Calculated properties

crystal  space group  case  method  remark  top optical phonon [cm⁻¹]  observed
Pb2HfTiO6 (lead hafnium titanium oxide)  Pmm2  +1.6% equibiaxial strain in (001)  GGA-PBE  without LO-TO splitting  674  -
Sr2TiNbS6 (strontium titanium niobium sulfide)  P4/mmm  -  SevenNet-0 (machine-learned potential)  without LO-TO splitting  368  -
ZrSn3S8 (zirconium tin sulfide)  R-3m  -  MACE-MPA-0 (machine-learned potential)  without LO-TO splitting  319  -
Ti-Ir-Co compound Ti2IrCo5  Amm2  -  MACE-MPA-0 (machine-learned potential)  without LO-TO splitting  243  -
AlBN2  R3m  -2% biaxial strain in the (0001) plane  r²SCAN  without LO-TO splitting  1032  -
zinc-blende InN  -  -3% equibiaxial strain in (001)  PET-OMat-S (machine-learned potential)  without LO-TO splitting  468  InN (F-43m): highest zone-centre phonon 457 cm⁻¹ (film, Raman scattering)
Cu2GaAlO4  P-3m1  +3.6% biaxial strain in the (10-10) plane  GGA-PBEsol  without LO-TO splitting  724  -
La-Ag-Tl-Cd compound La2Ag4TlCd  P4/mmm  -  GGA-PBE  without LO-TO splitting  130  -
CNa2O3  C2/m  -0.75% equibiaxial strain in (001)  r²SCAN  without LO-TO splitting  1463  CNa2O3 (C2/m): highest zone-centre phonon 1425 cm⁻¹ (film, 80 K, infrared absorption)
ordered Sn0.25Si0.25Ge0.5  Pmm2  at 1 GPa  GFN1-xTB (tight binding)  without LO-TO splitting  348  -
HgZn2SeTe2  P3m1  +4.5% biaxial strain in the (10-10) plane, other dimensions held  Stillinger-Weber (force field)  without LO-TO splitting  272  -
Hg2S3SeZn2  P3m1  -  GGA-PBEsol  without LO-TO splitting  326  -
NbSSe  -  sheet, +1% in-plane biaxial strain  GGA-PBE  without LO-TO splitting  353  -
NaAgClBr  R3m  +3% biaxial strain in the (0001) plane, other dimensions held  PBE+D3  without LO-TO splitting  156  -
Cu-Co-Ni compound Cu2Co3Ni3  P4mm  -  SevenNet-0 (machine-learned potential)  without LO-TO splitting  260  -
NaAgSe (sodium silver selenide)  P4/nmm  (001)-plane biaxial strain: +1.5%, cell clamped out of plane  LDA  without LO-TO splitting  171  -
MnSe  P63/mmc  +1% uniaxial strain along [0001]  GGA-PBEsol  without LO-TO splitting  195  -
rock-salt HfN  Fm-3m  -  GGA-PBEsol  without LO-TO splitting  510  -
Al2AsBSb2  Cm  -  MACE-MPA-0 (machine-learned potential)  without LO-TO splitting  441  -
TlGaSeTe  C2  -  MACE-MPA-0 (machine-learned potential)  without LO-TO splitting  207  -
GeNbSiTa  Pmm2  -  PET-OMAD-S (machine-learned potential)  without LO-TO splitting  412  -
zinc-blende CdS  F-43m  -  GGA-PBE  without LO-TO splitting  216  CdS (F-43m): highest zone-centre phonon 246 cm⁻¹ (film, 4.1 nm, 100 K, in situ resonant Raman)
TaNbS5 (tantalum niobium sulfide)  Imma  -  MACE-MPA-0 (machine-learned potential)  without LO-TO splitting  414  -
Heusler GaLiPd2  -  -  PET-MAD-S 1.6 (machine-learned potential)  without LO-TO splitting  405  -